Computed values

zirconium orthosilicate (I41/amd, #141), neutral Si_Zr center, calculated in a cell of 36 atoms by HSE06@PBE → calculated maximum gap around the Fermi energy 5.116 eV, calculated energy separation between the highest filled and lowest empty states 5.116 eV [measured: undoped ZrSiO4 (I41/amd): band gap = 7.1 eV (estimate from synchrotron-excited luminescence spectra)]
Zn4Mg2S3Se3 (P3m1, #156), Cu_Zn center (site 2 of 4), sublattice concentration 1/12 by PET-OMat-S (machine-learned potential) → energy of substitution 1.58 eV
Ta2Nb3N5 (Amm2), (010) surface, 14.8 Å film by DFT-PBE → ⟨d_NN⟩ 2.185 Å, z_max − z_min of the slab's atomic positions 13.11 Å, shortest nearest-neighbor distance 2.053 Å
alpha-cesium lead trichloride by HSE06@PBE → calculated band gap E_g 2.65 eV
zinc-blende cadmium selenide (F-43m, #216) by PET-MAD-S 1.6 (machine-learned potential) → G_VRH 15.19 GPa, modulus of elasticity (Hill average) 41.22 GPa, elastic modulus C11 59.84 GPa, elastic modulus C12 42.04 GPa, elastic modulus C44 21.74 GPa, ν_H 0.357 [measured: CdSe (F-43m): Young's modulus = 53 GPa (film, on GaSb (211)B substrate, nanoindentation); CdSe (P63mc): shear modulus = 15.3 GPa, Poisson's ratio = 0.37]
(001)-oriented MgSrO2 surface (Pnma, #62), slab thickness = 10.8 Å by PBE+D3(BJ) → E_vac − E_CBM 2.65 eV
diamond cubic Si (Fd-3m), (110) surface, 5.8 Å film, hydrogen-capped by DFT-PBEsol → E_vac − E_CBM 3.45 eV
(11-20)-oriented barium sulphide surface (P63/mmc, #194), slab thickness = 10.9 Å by WC → valence band maximum below the vacuum level 3.58 eV [measured: BaS (cubic, Fm-3m): ionisation energy = 4.9 eV (298 K, photoelectric threshold)]
CoC2N2S2 (C2/m, #12), neutral C_S center, calculated in a cell of 28 atoms by r²SCAN+rVV10 → M_tot per cell 4 μ_B, largest single-site spin moment (m_max) 1.325 μ_B
Al2ScGa3N6 (P31m, #157) by DFT-PBEsol → calculated band gap E_g 2.73 eV
AlSc2YN4 (P2/m, #10) by DFT-PBE → CBM effective mass 0.22 m_e
Pb2AlCo2 (P-3m1, #164) by DFT (LDA) → atomic volume 18.2 A^3/atom
(110)-oriented AlAuLaMg surface (F-43m, #216), slab thickness = 10.2 Å by optB88-vdW → workfunction 3.66 eV
MoWTaN3 (Pmn21, #31) by LAK → mean density of states in a window of roughly ±0.4 eV centred on E_F 0.435 states/eV per atom
SnNi2Pd4Ge2 (Pm, #6) by optB88-vdW → formation energy -0.35 eV per atom
(10-10)-oriented ordered Ta0.5Nb0.5N surface (P-3m1, #164), slab thickness = 10.0 Å by DFT-PBE → workfunction 4.33 eV
Lu2SO2 (Ima2, #46) by DFT-PBEsol → polycrystalline shear wave velocity 2.533 km/s, Debye temperature Θ_D from the average sound velocity 334.5 K
(110)-oriented B2 CoBe surface, slab thickness = 5.5 Å by DFT-PBEsol (remark: doubtful: it includes the strain energy of another functional's geometry) → γ_surf 3.49 J m-2
(10-10)-oriented TaYC2 surface (R-3m, #166), slab thickness = 3.8 Å by DFT-r2SCAN → γ_surf 2.86 J m-2
ordered Cd0.5Hg0.5Cl2 (C2/m, #12) by PBE+D3(BJ) → CBM effective mass 0.42 m_e
NbTi3CN3 (R3m, #160), Bi_Ti center (site 1 of 3), sublattice concentration 1/12 by DFT-PBEsol → energy of substitution 8.86 eV
B12AsP (R3m, #160), neutral B_P center, calculated in a cell of 56 atoms by DFT-r2SCAN → average outward movement of the atoms coordinating the defect site -0.093 Å, maximum displacement of a host atom from its unrelaxed position 0.197 Å
CdZn5O6 (P3m1), neutral Li interstitial, 36-atom cell, from the pure elements by DFT-r2SCAN → E_form -0.29 eV
(100)-oriented hafnium dioxide surface (P42/nmc, #137), slab thickness = 9.0 Å by PBE+rVV10L → E_vac − E_CBM 2.06 eV [measured: HfO2 (phase not stated): electron affinity = 2.7 eV]